Calculated properties

tetragonal Al1 Pt2 Rh1 (P4/mmm) was studied in DFT (PBEsol), where its volume equals 14 A^3/atom. Within r2SCAN+D3(BJ), monoclinic Cl4 Se1 Te3 Zr2 (Cm) is found to have a volume of 28 A^3/atom. Experiment gives unstrained MgAgSb (I-4c2) a volume of 22.27 Å³/atom (diffraction). Within CHGNet 0.3.0 (machine-learned potential), β-MgAgSb (+2.25% biaxial strain parallel to (100)) is found to have a volume of 23 A^3/atom. Within DFT-LDA, hexagonal Al1 S1 (P6_3/mmc) is found to have a volume of 21 A^3/atom. Within r2SCAN meta-GGA, cubic In1 Ni4 Y1 (F-43m) is found to have a volume of 14 A^3/atom. orthorhombic Ge1 O8 Ti3 (C222) was studied in HSE06 hybrid DFT, where its volume equals 11 A^3/atom. Within r2SCAN meta-GGA, Zn4SSe2Te (R3m) is found to have a volume of 23 A^3/atom. Within rev-vdW-DF2, tetragonal Mo1 Zr1 (P4/nmm) is found to have a volume of 19 A^3/atom. Within HSE03, Ta3Se (Pm-3n) is found to have a volume of 17 A^3/atom. In the lab, Ca3NSb (Pm-3m) at ambient pressure shows a volume of 22.87 Å³/atom (diffraction). Within DFT (PBEsol), antiperovskite Ca3NSb (at 3 gigapascals) is found to have a volume of 21 A^3/atom. monoclinic Ba1 Cu1 Ir2 (Cm) was studied in HISS, where its volume equals 22 A^3/atom. As measured, CdTe (F-43m) has a volume of 34.01 Å³/atom (diffraction). Within SOGGA, cinnabar-phase CdTe is found to have a volume of 30 A^3/atom.